First-principles data

Task: estimate the DFT-r2SCAN result for cubic Hg [Im$\bar{3}$m].
Answer: net spin moment 0.00 Bohr magnetons per atom

Task: estimate the DFT-r2SCAN result for triclinic Cl$_{2}$H$_{2}$O$_{5}$ [P1].
Answer: net spin moment 0.00 Bohr magnetons per atom

Task: estimate the r2SCAN+rVV10 result for fergusonite NbO$_{4}$Y [C2/c].
Answer: net spin moment 0.00 Bohr magnetons per atom

Task: estimate the DFT-HSE06 result for Li2ZnTiO4 [Pm].
Answer: net spin moment 0.00 Bohr magnetons per atom

Task: estimate the r2SCAN+rVV10 result for monoclinic BaMg$_{5}$P$_{4}$ [P2/c].
Answer: net spin moment 0.00 Bohr magnetons per atom

Q: What does r2SCAN+rVV10 give for tetragonal F$_{7}$PbScSn [P4/nmm]?
A: The net spin moment is 0.00 Bohr magnetons per atom.

Q: What does r2SCAN+rVV10 give for CaO2 [C2/c]?
A: The net spin moment is 0.00 Bohr magnetons per atom.

Q: What does DFT-r2SCAN give for full-Heusler Co$_{2}$GaZr?
A: The net spin moment is 0.00 Bohr magnetons per atom.

Task: estimate the r2SCANh result for Hf4Sb2O13 [Ima2].
Answer: net spin moment 0.00 Bohr magnetons per atom

Q: What does r2SCAN+U give for K2AgMoF6 [Fm-3m] (remark: the magnetic order is undecided)?
A: The net spin moment is 0.30 Bohr magnetons per atom.

Q: What does DFT-r2SCAN give for rhombohedral Cr$_{2}$Se$_{6}$V$_{3}$ [R$\bar{3}$]?
A: The net spin moment is 0.00 Bohr magnetons per atom.

Task: estimate the r2SCAN+rVV10 result for monoclinic BiI$_{6}$Tl$_{3}$ [C2/m].
Answer: net spin moment 0.00 Bohr magnetons per atom

Q: What does DFT-HSE06 give for monoclinic Ba$_{2}$HfO$_{6}$Th [C2/m]?
A: The net spin moment is 0.00 Bohr magnetons per atom.

Task: estimate the r2SCAN+rVV10 result for orthorhombic BeMoN$_{4}$Zn$_{2}$ [Pna2$_{1}$].
Answer: net spin moment 0.00 Bohr magnetons per atom

Task: estimate the r2SCAN+D4 result for YH2Cl [R-3m].
Answer: net spin moment 0.00 Bohr magnetons per atom

Q: What does DFT-r2SCAN give for CrF2 [P42/mnm]?
A: The net spin moment is 1.33 Bohr magnetons per atom.

Task: estimate the DFT-r2SCAN result for hexagonal BNi$_{4}$Si [P$\bar{6}$].
Answer: net spin moment 0.00 Bohr magnetons per atom

Task: estimate the r2SCAN+rVV10 result for tetragonal NbO$_{4}$V [I4$_{1}$].
Answer: net spin moment 0.33 Bohr magnetons per atom

Q: What does r2SCAN+rVV10 give for RbBaBi [P63/mmc]?
A: The net spin moment is 0.00 Bohr magnetons per atom.

Task: estimate the DFT-r2SCAN result for trigonal BaMg$_{2}$O$_{8}$P$_{2}$ [P321].
Answer: net spin moment 0.00 Bohr magnetons per atom

Task: estimate the DFT-r2SCAN result for Hf3TaFe8 [P3m1].
Answer: net spin moment 1.27 Bohr magnetons per atom

Q: What does r2SCAN+rVV10 give for monoclinic N$_{2}$O$_{8}$Rb$_{2}$Ti$_{5}$ [Cm]?
A: The net spin moment is 0.00 Bohr magnetons per atom.

Q: What does r2SCAN+rVV10 give for orthorhombic Ba$_{2}$InNaS$_{4}$ [Ama2]?
A: The net spin moment is 0.00 Bohr magnetons per atom.

Q: What does DFT-r2SCAN give for Mn3SnC [Pm-3m]?
A: The net spin moment is 0.00 Bohr magnetons per atom.
In the lab, Mn3SnC (Pm-3m) shows a saturation moment per atom of 0.234 μB (cubic antiperovskite, powder, 5 K, SQUID magnetization).

Task: estimate the DFT-r2SCAN result for rhombohedral Al$_{2}$FeO$_{6}$V [R3].
Answer: net spin moment 0.30 Bohr magnetons per atom

Task: estimate the DFT-PBE result for hexagonal PdPtSi [P$\bar{6}$2m].
Answer: net spin moment 0.00 Bohr magnetons per atom

Task: estimate the r2SCAN+D3 result for rhombohedral S$_{3}$Sc$_{2}$SeZn [R$\bar{3}$m].
Answer: net spin moment 0.00 Bohr magnetons per atom

Q: What does r2SCAN+D4 give for N2S3O [P1]?
A: The net spin moment is 0.00 Bohr magnetons per atom.

Q: What does r2SCAN0 give for monoclinic O$_{7}$SSi$_{2}$ [Cm]?
A: The net spin moment is 0.00 Bohr magnetons per atom.

Task: estimate the DFT-r2SCAN result for hexagonal Li [P6$_{3}$/mmc].
Answer: net spin moment 0.00 Bohr magnetons per atom

Q: What does DFT-HSE06 give for orthorhombic Ag$_{2}$Rb$_{2}$SnTe$_{4}$ [Fmm2]?
A: The net spin moment is 0.00 Bohr magnetons per atom.

Q: What does r2SCAN+rVV10 give for trigonal FRb$_{2}$ScSe$_{2}$ [P$\bar{3}$m1]?
A: The net spin moment is 0.00 Bohr magnetons per atom.